Simulation summary

Measurements on GaS (P63/mmc) find a volume of 21.57 Å³/atom (diffraction). hexagonal gallium monosulfide (GaS) (No. 186) was studied in r²SCAN+D3(BJ), where its volume per atom equals 21.5 A^3/atom. Within LDA, MoSeTe (R3m) is found to have a directionally averaged hole effective mass (harmonic mean) of 1.072 mₑ. A (11-20) slab of rhombohedral sodium lutetium sulfide (NaLuS2) (No. 166) (thickness t = 3.9 Å) was studied in PBEsol, where its CBM depth below vacuum equals 2.74 eV. the (100) monoclinic Nb2S5 surface (No. 5) (thickness t = 19.5 Å) was studied in PBE, where its CBM depth below vacuum equals 5.63 eV. Within WC, an I-on-Te substitution in a sheet of hafnium silicon telluride (HfSiTe) (at an equibiaxial in-plane strain of +0.5%, 1 of every 8 replaced) (remark: doubtful: it includes the strain energy of another functional's geometry) is found to have a ΔE_sub of -0.02 eV. As measured, AlAs (zincblende, F-43m) has an electron affinity of 3.5 eV (298 K). the (110) zincblende aluminium arsenide surface (thickness t = 4.1 Å) was studied in PBEsol, where its CBM depth below vacuum equals 3.77 eV. When bulk HgTe (F-43m) is measured, the band gap is 0.0 eV (300 K). A (110) slab of coloradoite (mercury(II) telluride) (thickness t = 13.8 Å) was studied in LDA, where its calculated E_gap equals 0.33 eV. Within PBE, SrCo2As2 (I4/mmm) is found to have a formation energy per atom of -0.59 eV/atom.